According to MACE-MPA-0 (machine-learned potential), In5P3As2 in R3m has an E_form of -0.2 eV/atom.
According to PBEsol, NiAs-type CuSn (+2.25% [0001] uniaxial strain) has an average volume per atom of 19 Å^3/atom. As measured, unstrained CuSn (P63/mmc) has a volume of 19.33 Å³/atom (diffraction).
According to r2SCAN, the yttrium scandium aluminum nitride YScAlN₃ in P3m1 (remark: without LO-TO splitting) has a maximum zone-center phonon frequency (no LO-TO splitting) of 681 cm-1.
At the WC level, cassiterite (O₂Sn) shows an average volume per atom of 13 Å^3/atom. Measurements on it find a volume of 11.97 Å³/atom (diffraction).
At the SevenNet-l3i5 (machine-learned potential) level, the molybdenum phosphide MoP in P6̄m2 ((0001)-plane biaxial strain: +2.4%, cell clamped out of plane) shows an E_strain of 21.34 meV/atom and an avg. in-plane stress (+ = tension) of 9.237 GPa.
According to r2SCAN, ordered Hf₀.₂₅Zr₀.₇₅Se₂ in Amm2 has an average volume per atom of 24 Å^3/atom.
At the PW91 level, Hg2TiO4 in I4/mmm (remark: doubtful: it includes the strain energy of another functional's geometry) shows an E_form of -1.3 eV/atom.
At the PET-OMAD-S (machine-learned potential) level, the tungsten titanium oxide WTiO₄ in Cmmm (remark: without LO-TO splitting) shows a maximum zone-center phonon frequency (no LO-TO splitting) of 697 cm-1.
According to SevenNet-0 (machine-learned potential), ZrNbMn intermetallic in Imma (remark: doubtful: it relaxed to a cell whose proportions differ from the given one's by over 8%) has a lowest Γ-point phonon frequency excluding acoustic modes (imaginary reported as negative) of -38.87 cm-1.
According to PBE, CoPdPt intermetallic in P3m1 has a DOS within ~0.2 eV of EF of 1.118 states/eV per atom, an average electron speed at the Fermi level of 3.656 10⁵ m/s, a degree of spin polarisation around EF of -66.51 %, a max. atomic spin moment ms of 2.018 μ_B, a free-carrier plasma energy averaged over all directions of 6.559 eV and an in-plane Drude plasma frequency of 7.083 eV.
According to PBEsol, MnFePt₃Ni₃ intermetallic in P4̄m2 has an average volume per atom of 13 Å^3/atom.
At the PBE+D3(BJ) level, MoSSe in P6̄m2 ((0001) biaxial strain, ε = -0.75%) (remark: doubtful) shows an average electron effective mass of 0.53 m0.
According to r²SCAN+D3(BJ)-ATM, SiGe5N8 in Pm (-0.75% uniaxial strain along [001]) has an average volume per atom of 12 Å^3/atom.
At the LDA level, Mg2ZnO3 in P-3m1 (-1.2% biaxial strain in the (0001) plane) shows a lowest Γ-point phonon frequency excluding acoustic modes (imaginary reported as negative) of 148.4 cm-1, a one-third of the trace of the high-frequency dielectric tensor of 3.594, a long-wavelength refractive index n∞ averaged over polarisation directions of 1.896 and a birefringence (ne − no) of -0.011.
According to r2SCAN, the molybdenum sulfide MoS₂ in Pa3̄ (pressure: 1.5 GPa) has a net magnetization of 0.7 μ_B/atom.
According to PBE, tetrataenite (FeNi) has a lowest Γ-point phonon frequency excluding acoustic modes (imaginary reported as negative) of 200.7 cm-1.
According to r2SCAN, 2H delafossite CuGaO₂ has a calculated Eg^dir of 2.192 eV. When CuGaO2 (Pna21) is measured, the band gap is 1.47 eV (powder, diffuse reflectance absorption edge).
According to PET-OMAD-S (machine-learned potential), SnPb5Ge6 in P-4m2 (remark: without LO-TO splitting) has a maximum zone-center phonon frequency (no LO-TO splitting) of 206 cm-1.
According to r2SCAN, Ge3Si3N8 in P31c (+2% biaxial strain in the (0001) plane) has a unit cell dimension a of 8.117 Å, a c-axis length of 5.723 Å, a ρ of 4.212 g cm⁻³, a mean nearest-neighbor separation of 1.775 Å, a distance from nitrogen to the closest atom in its first coordination shell of 1.744 Å and a maximum first-shell bond length around nitrogen of 1.887 Å.
At the GW (G₀W₀@PBE) level, In2AlP2As in P3m1 (-1.5% biaxial strain in the (0001) plane) shows a calculated Eg of 1.4 eV.
At the MACE-MPA-0 (machine-learned potential) level, Hg2SSe in P3m1 shows a lowest Γ-point phonon frequency excluding acoustic modes (imaginary reported as negative) of 23.59 cm-1.
According to LDA, RbLaRu2O6 in P4/mmm (remark: doubtful: it includes the strain energy of another functional's geometry) has an E_form of -2.1 eV/atom.
At the PBEsol level, marcasite-type FeP₂ in Pnnm shows a ρ of 5.253 g cm⁻³, a mean nearest-neighbor separation of 2.221 Å, a unit cell dimension a of 4.936 Å, a lattice constant b of 5.600 Å, a c-axis length of 2.694 Å and an average P-site bond length (3 nearest neighbors) of 2.233 Å. In experiments on it, the density is 5.12 g/cm³ (X-ray) and a = 4.99 Å (oP6, on the paper's own axes).
At the PBEsol level, SnZn5S6 in P3m1 shows an E_form of -0.7 eV/atom.
At the PW91 level, Zr3WRu2Si3 in Amm2 shows a DOS within ~0.2 eV of EF of 0.392 states/eV per atom.
According to PBEsol, NaLiMo2O4 in C2/m (-1.6% biaxial strain in the (100) plane) has a unit cell dimension a of 11.21 Å, a lattice constant b of 2.766 Å, a c-axis length of 4.989 Å, a ρ of 6.188 g cm⁻³, a mean nearest-neighbor separation of 2.081 Å and a distance from oxygen to the closest atom in its first coordination shell of 2.033 Å.
According to MACE-MPA-0 (machine-learned potential), NbRu2Al in P4/mmm (+2.4% uniaxial strain along [100]) has an average volume per atom of 15 Å^3/atom. In experiments on unstrained NbRu2Al (Fm-3m), the volume is 14.43 Å³/atom (diffraction).
According to PBEsol, pyrochlore Cd₂O₇Ta₂ ((001) biaxial strain, ε = +3%) has an average volume per atom of 13 Å^3/atom. In experiments on unstrained Cd2O7Ta2 (Fd-3m), the volume is 12.71 Å³/atom (diffraction).
According to HSE06@PBE, the tantalum oxide Ta₂O₅ in Pmm2 (strained +0.75% in shear between [001] and [100]) has a calculated Eg of 3.9 eV. When Ta2O5 (phase not stated) is measured, the band gap is 4.0 eV (n-type).
At the HSE06@PBE level, the barium zirconium hafnium oxide Ba₂ZrHfO₆ in P4/mmm shows a calculated Eg of 5.1 eV.
At the PBEsol level, the indium aluminum gallium nitride In₃AlGaN₅ in Cm shows an E_form of -0.4 eV/atom.
At the PBEsol level, CN₂Ta₃ in Ima2 shows a ρ of 14.05 g cm⁻³, a mean nearest-neighbor separation of 2.084 Å, a unit cell dimension a of 5.826 Å, a lattice constant b of 9.003 Å and a c-axis length of 5.255 Å.